Calculated properties

Crystal & Symmetry & System & Theory & Mean atomic volume [Å³ per atom] & experimental value \\
\hline
Zn17MnW18N36 & No. 164 & - & DFT (r2SCAN) & 9.8 & - \\
Rb2HgO2 & No. 139 & - & DFT (r2SCAN) & 24.4 & volume = 24.39 Å³/atom (diffraction) \\
LaPtAl3 & No. 107 & - & DFT (r2SCAN) & 20.4 & - \\
ZnGeAsP & No. 24 & - & r²SCAN+rVV10 & 20.9 & - \\
Ti16BC15 & No. 229 & no spin & DFT (r2SCAN) & 10.2 & - \\
Sc3ZrBN3 & Pm-3m & - & DFT (r2SCAN) & 12.2 & - \\
Co2Al5 & No. 194 & - & DFT (r2SCAN) & 13.5 & volume = 13.67 Å³/atom (diffraction) \\
Zr3N4 & Cmcm & - & DFT (r2SCAN) & 12.3 & Zr3N4 (I-43d): volume = 10.94 Å³/atom (diffraction) \\
TaAu2 & No. 71 & - & DFT (r2SCAN) & 17.1 & - \\
LiGeSbSe3 & No. 156 & - & r²SCAN+rVV10 & 22.8 & - \\
orthorhombic CaBr2 & - & no spin & DFT (r2SCAN) & 32.9 & CaBr2 (Pnnm): volume = 32.74 Å³/atom (diffraction) \\
Dy3Sc2S7 & No. 12 & - & DFT (r2SCAN) & 21.2 & - \\
Sc2SnO5 & C2/c & - & hybrid DFT (HSE06) & 13.3 & - \\
Be2Si2As3P & C2 & - & r²SCAN+rVV10 & 18.2 & - \\
eta-Mn3N2 & - & - & r²SCAN+U & 11.4 & - \\
NaSn3Se6 & P21/m & - & DFT (r2SCAN) & 27.3 & - \\
Cs2HfSe3 & Cmcm & - & r²SCAN+rVV10 & 36.4 & - \\
Zn3Al2Se6 & C2 & - & r²SCAN+rVV10 & 23.2 & - \\
Sr7Mg16NiP16 & No. 8 & - & r²SCANh & 22.9 & - \\
Li2Mg3Si2 & No. 10 & - & DFT (r2SCAN) & 18.2 & - \\
NdPd3S4 & No. 223 & - & DFT (r2SCAN) & 19.1 & - \\
La7Ti8MoSb8O48 & No. 149 & - & r²SCANh & 13.1 & - \\
Cu2HgSiTe4 & No. 82 & - & r²SCAN+rVV10 & 27.6 & - \\
PbNi7Ta16O48 & No. 2 & - & r²SCAN+U & 11.6 & - \\
InPF6 & No. 166 & - & DFT (r2SCAN) & 15.0 & - \\
SrBe3O4 & P-62c & - & r²SCAN+rVV10 & 10.1 & volume = 10.21 Å³/atom (diffraction) \\
KMgAs & P4/nmm & - & r²SCAN+rVV10 & 26.3 & - \\
Ba3ZnGe2 & No. 14 & - & r²SCAN+rVV10 & 37.3 & - \\
Mg2Pd3Sb & No. 164 & - & DFT (r2SCAN) & 16.6 & - \\
Ni2V4O9 & No. 9 & - & hybrid DFT (HSE06) & 9.8 & - \\
Mn5Ga & No. 65 & - & DFT (r2SCAN) & 14.7 & - \\
Ag2Se & No. 62 & - & DFT (r2SCAN) & 20.4 & Ag2Se (P212121): volume = 19.86 Å³/atom (290 K, diffraction) \\